Calculated properties

compound	symmetry	system	theory	remark	result	experiment
FeCoNi intermetallic	#156	under uniaxial strain of +3% in the [0001] direction	MEAM (force field)	-	total energy per atom referenced to zero strain 7.781 meV per atom; tension-positive uniaxial stress 7.335 GPa	-
strontium zirconium tin oxide (Sr<sub>3</sub>ZrSn<sub>2</sub>O<sub>9</sub>)	#65	ε<sub>biax</sub> = -2% in the (010) plane	rigid-ion Morse (force field)	-	volume per atom 13 Å^3/atom	-
yttrium vanadium thallium carbide (Y<sub>3</sub>V<sub>3</sub>Tl<sub>2</sub>C<sub>2</sub>)	#115	-	DFT-PBE	doubtful	volume per atom 19 Å^3/atom	-
α-Ta	-	-	DFT-PBEsol	-	volume per atom 18 Å^3/atom	volume = 18.06 Å³/atom (diffraction)
AuAg<sub>3</sub>Sn<sub>4</sub> intermetallic	#12	-	PW91+SOC	-	mean density of states in a window of roughly ±0.2 eV centred on E<sub>F</sub> 0.360 states/eV per atom	-
aluminum iron oxide (AlFe<sub>3</sub>O<sub>6</sub>)	#146	-	SevenNet-0 (machine-learned potential)	-	bulk modulus B<sub>0</sub> 164 GPa	-
rock-salt SnSe	-	under uniaxial strain of +1.5% in the [001] direction	DFT (LDA)	-	calculated E<sub>g</sub> 0.0 eV	unstrained SnSe (orthorhombic layered (GeS type), Pnma): band gap = 0.8 eV (single crystal, 300 K, optical reflectance)
In<sub>3</sub>Sb<sub>2</sub>As	#21	-	DFT-PBE	-	ΔE relative to the I-4m2 configuration -1.521 meV per atom	-
cesium lithium indium chloride (Cs<sub>2</sub>LiInCl<sub>6</sub>)	#166	-	DFT-PBE	-	calculated E<sub>g</sub> 3.1 eV	-
HfZrIrP	Pm	-	DFT-PBE	-	volume per atom 18 Å^3/atom	-
Ni4MgGe	P-6m2	at 10 GPa	rSCAN	-	mean density of states in a window of roughly ±0.2 eV centred on E<sub>F</sub> 0.574 states/eV per atom	-
scandium aluminum nitride (Sc<sub>5</sub>AlN<sub>6</sub>)	#12	under uniaxial strain of +0.5% in the [100] direction	SevenNet-0+D3(BJ) (machine-learned potential)	-	total energy per atom referenced to zero strain 0.256 meV per atom; tension-positive uniaxial stress 1.548 GPa	-